Simulation summary

compound	symmetry	system	measured	method	remark	ω_max(Γ) [cm^-1]
rock-salt CsF	Fm-3m	-	CsF (Fm-3m): highest zone-centre phonon = 127 cm⁻¹ (film, far-infrared transmission)	PBEsol	without LO-TO splitting	119
trigonal ordered Ta0.5Nb0.5C	P-3m1	-	-	PET-OMAD-S (machine-learned potential)	without LO-TO splitting	657
GeSiO4	I-4	-	-	PET-OMAD-S (machine-learned potential)	without LO-TO splitting	990
hexagonal MoSiC2	P6_3mc	-	-	PET-OMat-S (machine-learned potential)	without LO-TO splitting	781
rhombohedral zinc germanium dinitride	R-3m	-	ZnGeN2 (Pna21): highest zone-centre phonon = 785.9 cm⁻¹ (single crystal, polarized micro-Raman)	PBE	without LO-TO splitting	604
Pt2Si	I4/mmm	+2.25% shear strain between [100] and [001]	-	r2SCAN	without LO-TO splitting	343
AlB2-type vanadium diboride	-	uniaxially strained by -0.75% along [11-20]	-	PET-OMAD-S (machine-learned potential)	without LO-TO splitting	947
cubic AgCd	Pm-3m	at 6 gigapascals	-	WC	without LO-TO splitting	157
beta-HgS	F-43m	-	HgS (F-43m): highest zone-centre phonon = 177 cm⁻¹ (film, optical spectra)	PBEsol	without LO-TO splitting	171
B2 RuHf	Pm-3m	-	-	PBE	without LO-TO splitting	161
chernovite-(Y) (yttrium orthoarsenate)	-	-	highest zone-centre phonon = 896 cm⁻¹ (Raman)	PBEsol	without LO-TO splitting	863
chalcopyrite GaP0.5As0.5	I-42d	-	-	PBEsol	without LO-TO splitting	364
β-Sn	I41/amd	-	highest zone-centre phonon = 126.6 cm⁻¹ (β-Sn, Γ5 mode, zero-pressure value of fit to pressure data, Raman spectroscopy)	PBE+D3(BJ)	without LO-TO splitting	129
tetragonal Ga2YN3	I-4m2	-	-	PET-OMAD-S (machine-learned potential)	without LO-TO splitting	637
rocksalt calcium monoselenide	Fm-3m	-	highest zone-centre phonon = 168 cm⁻¹ (single crystal, infrared reflection)	PET-OMat-S (machine-learned potential)	without LO-TO splitting	169
B2 RuAl	Pm-3m	-	-	SevenNet-0 (machine-learned potential)	without LO-TO splitting	196